Simulation summary

Crystal; Space group; Case; measured; Method; Result
WMoP₂SbAs; No. 6; 2 + 2 superlattice; -; rSCAN; density of states within about 0.4 eV of the Fermi level 0.326 states/eV per atom
magnesium phosphide (Mg₃P₂); No. 224; -; "a = 5.92 Å (diffraction); Mg3P2 (Ia-3): density = 2.055 g/cm³"; DFT (PBEsol); "density 2.091 g/cm³; mean distance to the nearest neighbour 2.591 Å; lattice constant a 5.983 Å; mean distance from P to its 6 nearest neighbours 2.591 Å"